Calculated properties

| Compound | Symmetry | Case | Functional | Remark | Result | experiment |
|---|---|---|---|---|---|---|
| ZrTi3O8 | C222 | +2.4% biaxial strain in the (010) plane, other dimensions held | PET-MAD-S 1.6+D3(BJ) (machine-learned potential) | - | energy relative to the unstrained cell 19.42 meV/atom; mean in-plane stress, positive in tension 10.10 GPa | - |
| hexagonal Ta5Si3 | - | - | PBE | - | lattice constant a 7.525 Å; lattice constant c 5.275 Å; density 12.70 g/cm³; mean distance to the nearest neighbour 2.611 Å; shortest distance from Si to its first shell of neighbours 2.603 Å; longest distance from Si to its first shell of neighbours 3.070 Å | a = 7.459, c = 5.215 Å (Mn5Si3 type), density = 13060 kg/m³, or 13.06 g/cm³ (hexagonal) |
| hexagonal GeSb4Te7 | - | - | r2SCAN | doubtful: the gap is so narrow that the bands may be crossed or inverted | calculated smallest direct gap 0.118 eV | - |
| ZrTa3AlC5 | No. 160 | -2.25% uniaxial strain along [0001], other dimensions held | LDA | - | mean distance to the nearest neighbour 2.188 Å; shortest distance from Ta to its first shell of neighbours 2.179 Å; longest distance from Ta to its first shell of neighbours 2.202 Å | - |
| Ba2MgCl4I2 | No. 139 | - | MACE-MPA-0 (machine-learned potential) | - | formation energy -2.13 eV per atom | - |
| HfZr2Ti2N5 | R3m | -1.5% biaxial strain in the (0001) plane | MACE-MPA-0 (machine-learned potential) | - | energy relative to the unstrained cell 7.115 meV/atom; mean in-plane stress, positive in tension -6.939 GPa | - |
| Mg3Cd3Zn2O8 | No. 25 | - | MACE-MPA-0 (machine-learned potential) | - | formation energy -1.80 eV per atom | - |
| AgCu3Co2Sb2 | No. 160 | - | PBEsol | - | formation energy 0.20 eV per atom | - |
| Nb4AsP3 | Pmm2 | -1% biaxial strain in the (001) plane | SCAN | - | density of states within about 0.2 eV of the Fermi level 0.135 states/eV per atom | - |
| orthorhombic PdSi | - | - | PBE | - | density of states within about 0.2 eV of the Fermi level 0.256 states/eV per atom | - |
| ordered Ga0.5Al0.5P | No. 115 | - | PBE | - | volume 20.9 Å³ per atom | - |
| Ba2TiSnO6 | P4/mmm | - | PBE | - | electron effective mass 0.69 electron masses | - |
| InAl2NAs2 | No. 119 | - | LDA | - | bulk modulus 87 GPa | - |
| rhombohedral KNbO3 | R3m | - | HSE06@PBE | - | calculated band gap 3.85 eV | - |
| rutile GeO2 | P42/mnm | +1% biaxial strain in the (100) plane | PBE | - | lowest optical phonon at the zone centre (negative if imaginary) 161.3 cm⁻¹ | - |
| ordered Mg0.5Zn0.5O | No. 166 | - | PBE | doubtful: it includes the strain energy of another functional's geometry | energy relative to the Cm structure 38.72 meV/atom | - |
| W7Co | No. 65 | - | r2SCAN | - | magnetic moment 0.28 μB per atom | - |
| Cr3Ga | No. 223 | - | r2SCAN | - | volume 11.8 Å³ per atom | volume = 12.58 Å³/atom (diffraction) |
| Rb2AuGaBr6 | Fm-3m | - | PET-MAD-S 1.6 (machine-learned potential) | - | volume 30.8 Å³ per atom | - |
| CdZnSnO4 | No. 51 | +0.8% biaxial strain in the (001) plane | vdW-DF-cx | - | energy relative to the unstrained cell 1.015 meV/atom; mean in-plane stress, positive in tension 1.543 GPa | - |
| NaGe2 | P-3m1 | - | PBE+D3(BJ) | - | lowest optical phonon at the zone centre (negative if imaginary) 126.1 cm⁻¹ | - |
| ordered Sn0.5Ge0.5 | No. 186 | +1.6% uniaxial strain along [11-20] | PET-OMat-S (machine-learned potential) | - | volume 30.3 Å³ per atom | - |
| SnGe4Si | P3m1 | -1.5% biaxial strain in the (11-20) plane | GFN1-xTB (tight binding) | without LO-TO splitting | highest zone-center phonon 362 cm⁻¹ | - |
| WMoO6 | P21 | +1.6% biaxial strain in the (001) plane | PBE0@PBE | - | calculated smallest direct gap 3.594 eV | - |